Calculated properties

formula	space group	case	expt.	functional	remark	static dielectric constant
CaNiF6	R-3	+3% uniaxial strain along [1-100]	-	PBEsol	-	6.1
CdHgC4N4Se3S	P1	-	-	PBEsol	-	5.7
zinc-blende AlN	-	-	AlN (F-43m): static permittivity 8.07 (film, from the ellipsometric dielectric function)	r2SCAN	-	8.0
GaAl5PAs5	P3m1	+1.2% biaxial strain in the (0001) plane	-	r2SCAN	-	10.7
Al2WO6	P-31m	-	-	r2SCAN	-	24.3
Mg6SO3Se2	P1	-	-	r2SCAN	-	8.0
TiSnO4	I-4m2	-	-	PBEsol+U	-	17.9
AgAlSiS4	I-4	-	-	N12	-	7.5
SrBe2P2	I4/mmm	-	-	SOGGA11	doubtful	20.9
CdB2PbO6	R-3	(10-10) plane strained biaxially by +2.4%, remaining dimensions unchanged	-	PBEsol	-	12.9
SrO3	Aea2	at 10 GPa	-	PBEsol	-	8.9
Be2ZnSe3	Cc	+2.4% (001) biaxial strain	-	PBEsol	-	9.0
K2Ca2I5Br	P1	-	-	PBEsol	-	6.1
Li2HfWO6	R-3	-	-	PBEsol	-	64.5
Cd2Si2P3As	C2	-	-	PBEsol	doubtful	14.0
LiTaRuPb	F-43m	-	-	PBEsol	-	42.2